PbSi7C8 (P3m1, #156) by HSE06@PBE -> calculated band gap 0.91 eV
Ga2B3N4As (R3m, #160), (0001) biaxial strain, ε = +1.2% by PBE+D3(BJ) -> electronic DOS in a window of about ±0.2 eV centered on the Fermi energy 0.132 states/eV per atom, energy difference ΔE with respect to the unstrained lattice 4.189 meV per atom, avg. in-plane stress (+ = tension) 5.801 GPa
MoHfN2F2 (P-4m2, #115) by GGA-PBEsol -> formation enthalpy -1.55 eV/atom
AuCu2Sb (F-43m, #216) by GGA-PBE -> electronic DOS in a window of about ±0.2 eV centered on the Fermi energy 0.469 states/eV per atom, Fermi-surface average of vF 5.575 10⁵ m/s
PbGeSTe (R3m, #160) by GGA-PBEsol -> formation enthalpy -0.29 eV/atom
PtMg2Si (P63/mmc, #194) by PET-OMAD-S (machine-learned potential) -> mean atomic volume 16.7 Å^3/atom; vs measured: volume = 16.73 Å³/atom (diffraction)
TiSnPb2O6 (Pmm2, #25) by GGA-PBE (remark: doubtful: it includes the strain energy of another functional's geometry) -> formation enthalpy -1.75 eV/atom
Na5Sr2As3 (I4/mmm) by MACE-MPA-0 (machine-learned potential) -> formation enthalpy -0.60 eV/atom
MnScBa3O6 (C2/c, #15) by PBE+U -> largest on-site spin moment 3.840 μ_B
gamma-GaSe (R3m) by rVV10 -> frequency of the lowest Γ-point optical mode (negative values denote imaginary frequencies) 54.50 cm⁻¹
tantalum(V) oxide (Ta2O5) (Cm, #8) by WC -> average electron effective mass 2.51 m0
ZrSiO4 (Cmmm) by GGA-PBEsol -> mean atomic volume 10.3 Å^3/atom; vs measured: ZrSiO4 (I41/amd): volume = 10.90 Å³/atom (diffraction)
V2TiRuO8 (Cm, #8) by GGA-PBE (remark: doubtful: it includes the strain energy of another functional's geometry) -> formation enthalpy -2.24 eV/atom
PdPtFeMn (Pmmm, #47) by GGA-PBE (remark: not the ground state) -> net spin moment 1.89 μB per atom
TiBaTe3 (P63/mmc, #194) by SevenNet-0 (machine-learned potential) -> K0 29 GPa
Y2HfTiO7 (C2/m), C2/m order with 0% unlike pairs by GGA-PBE -> mean atomic volume 15.7 Å^3/atom